Simulation summary

compound	symmetry	system	method	remark	volume per atom [Å^3/atom]	expt.
B2 TiAu	-	external pressure of 2.5 GPa	LDA	doubtful	16.0	TiAu (Pm-3m) at ambient pressure: volume 17.23 Å³/atom (diffraction)
Fe7Pt2Co5	P4/mmm, No. 123	external pressure of 6 GPa	SevenNet-0 (machine-learned potential)	-	11.1	-
In2GaAlP4	R3m, No. 160	-	PET-OMAD-S+D3(BJ) (machine-learned potential)	-	22.2	-
AgCd2AlSe4	I-42m, No. 121	-	TPSSh	-	27.1	-
CaBiO2Br	C2/m, No. 12	-	GGA-PBEsol	-	18.7	-
CSe2	Pbcn, No. 60	-	LDA	-	25.4	-
SnGe6Se3S2Te2	Imm2	-	r²SCAN	-	24.8	-
SnGe2	P6222, No. 180	-	MS1	-	21.1	-
FeS	P63/mmc	-	GGA-PBEsol	-	11.7	FeS (P-62c): volume 15.11 Å³/atom (diffraction)
CsPbIBr2	Cmc21, No. 36	-	GGA-PBEsol	-	39.9	-
Nb6GaGe	Pm-3, No. 200	-	GGA-PBEsol	-	16.7	-
Cd3HgTe4	Amm2, No. 38	-	HSE	-	35.3	-
TiCoCu	P4/nmm, No. 129	-	MACE-MPA-0 (machine-learned potential)	-	13.1	-
anti-K2NiF4-type K4OBr2	-	uniaxial strain ∥ [110]: +3%	GGA-PBEsol	-	31.2	unstrained K4OBr2 (I4/mmm): volume 31.25 Å³/atom (diffraction)
Hf4Mo	C2/m, No. 12	-	r²SCAN	-	20.8	-
Sc2CO	R-3m, No. 166	-	GGA-PBEsol	-	13.3	-
HfTi2Cu4Si4	Imm2, No. 44	(010) plane strained biaxially by -0.5%	GGA-PBEsol	-	13.6	-
NbCrSi3C5	P3m1, No. 156	-	r²SCAN	-	11.3	-
Y2S2Te	Immm, No. 71	-	r²SCAN	-	30.3	-
KMn2Br7	Cmmm, No. 65	-	GGA-PBEsol	not the ground state	30.3	-
PbHg3SSe3	P3m1, No. 156	-	HSE	-	30.9	-
Sr2RuO4	I4/mmm, No. 139	external pressure of 15 GPa	GGA-PBEsol	-	12.3	Sr2RuO4 (I4/mmm) at ambient pressure: volume 13.56 Å³/atom (diffraction)
HfZrNi8As4	Cmmm, No. 65	(100) plane strained biaxially by +1%	MACE-MPA-0 (machine-learned potential)	-	13.7	-
Mg2CdZnS4	Cm	Cm order	HSE	-	22.6	-